Simulation summary

Compound, Symmetry, System, Method, Remark, Result, experiment
Zr4CoAg, P4/mmm, "neutral Co interstitial, 24-atom cell", DFT (r2SCAN), -, density of states within about 0.4 eV of the Fermi level 0.674 states/eV per atom; spin polarisation near the Fermi level 0.37 %; net spin moment of the cell 4.338 μB; largest spin moment on one atom 1.469 μB, -
RbCuO2, Cmcm, "(100) surface, 4.9 Å film", DFT (LDA), doubtful: it includes the strain energy of another functional's geometry, surface energy 0.24 J/m², -
tetragonal YAu2GaAl, "P4/nmm, no. 129", "neutral Au-site vacancy (V(Au)) (4-fold site), 30-atom supercell", DFT (r2SCAN), -, density of states within about 0.4 eV of the Fermi level 0.447 states/eV per atom, -
Ba3Y4O9, R3, "Ce substituting for Y (site 3 of 4), 1 in 8", DFT (r2SCAN), -, net spin moment of the cell 1 μB; largest spin moment on one atom 0.786 μB, -
orthorhombic calcium iridate, "Cmcm, no. 63", -, DFT (r2SCAN), -, volume 11.4 Å³ per atom, "volume 11.31 Å³/atom (205 K, diffraction)"
triclinic Mg3Cd4S4Se3, "P1, no. 1", "Bi substitutional on S (Bi(S)) (next to 1 Cd and 3 Mg), substituted fraction x = 1/8", DFT (r2SCAN), -, net spin moment of the cell 0.999 μB; largest spin moment on one atom 0.338 μB, -
CrTaC2, P4/mmm, "(110) surface, 6.5 Å film", DFT (LDA), doubtful, work function 4.38 eV, -
tetragonal BaZn3Ga, "I4mm, no. 107", "neutral Ba-site vacancy (V(Ba)), 25-atom host supercell, chemical potentials taken from the elemental phases", PET-OMat-S (machine-learned potential), doubtful: it relaxed to a cell whose proportions differ from the given one's by over 8%, formation energy 2.55 eV, -
orthorhombic indium monosulfide, "Pnnm, no. 58", "Ca substitutional on In (Ca(In)), substituted fraction x = 1/16", r2SCAN+D3(BJ)-ATM, doubtful: it relaxed to a cell whose proportions differ from the given one's by over 8%, net spin moment of the cell 1 μB; largest spin moment on one atom 0.170 μB, -
FePtNi2, I-4m2, "(100) surface, 3.6 Å film", hybrid DFT (HSE06), -, work function 4.59 eV, -
rhombohedral RbKCl2F12, "R-3, no. 148", -, DFT (LDA), doubtful: it includes the strain energy of another functional's geometry, energy of mixing from KClF6 and RbClF6 in the R-3 structure 1.159 meV/atom, -
tetragonal LaIrAl3, "I4mm, no. 107", -, r2SCAN+D3(BJ), -, formation energy -0.73 eV per atom, -
monoclinic Ca3Ag6Sn4Si2, "C2/m, no. 12", -, DFT (PBEsol), -, density of states within about 0.4 eV of the Fermi level 0.332 states/eV per atom; energy of mixing from CaAg2Si2 and CaAg2Sn2 in the I4/mmm structure 14.05 meV/atom, -
tetragonal GdCo2B2, "I4/mmm, no. 139", -, hybrid DFT (HSE06), -, density of states within about 0.2 eV of the Fermi level 0.235 states/eV per atom; spin polarisation near the Fermi level 13.47 %; largest spin moment on one atom 7.100 μB, -
B11 TiAg, P4/nmm, "W substituting for Ti, 1 in 16", DFT (r2SCAN), -, density of states within about 0.4 eV of the Fermi level 0.628 states/eV per atom, -
rhombohedral BaIrNiZn, "R3m, no. 160", -, DFT (LDA), -, density of states within about 0.4 eV of the Fermi level 0.736 states/eV per atom, -
orthorhombic Sr2ZnP2, "Ibam, no. 72", -, BEEF-vdW, doubtful: it includes the strain energy of another functional's geometry, formation energy -0.96 eV per atom, -
tetragonal SrMg2PtGa, "I4mm, no. 107", "(100) facet, 4.4 Å thick film", SevenNet-0 (machine-learned potential), -, surface energy 0.60 J/m², -
tetragonal Ru2CoNiAl4, "I4/mmm, no. 139", "(100) facet, 8.3 Å thick film", HISS, doubtful: it includes the strain energy of another functional's geometry, surface energy 2.44 J/m², -
monoclinic ZrNbSn2S8, "Pm, no. 6", "Bi substitutional on Sn (Bi(Sn)) (site 2 of 2), substituted fraction x = 1/8", r2SCAN+D3(BJ), -, lattice constant a 6.459 Å; lattice constant b 3.621 Å; lattice constant c 11.72 Å; mean distance from the doped site to its 6 nearest neighbours 2.736 Å; change in volume per atom 0.831 %, -
Cs2CuMnCl6, I4/mmm, "(100) surface, 10.8 Å film", DFT (PBEsol), -, surface energy 0.13 J/m², -
triclinic PbSn2ZnSe2S2, "P1, no. 1", -, DFT (PBEsol), -, mean distance from Se to its nearest neighbour 2.444 Å, -
Ge3Si, P21/m, "(001) surface, 13.0 Å film, hydrogen-capped", SG4, -, ionization energy 4.17 eV, -
Pd4NiCuSn2, Pmmm, -, r2SCAN+SOC, -, density of states within about 0.4 eV of the Fermi level 0.384 states/eV per atom, -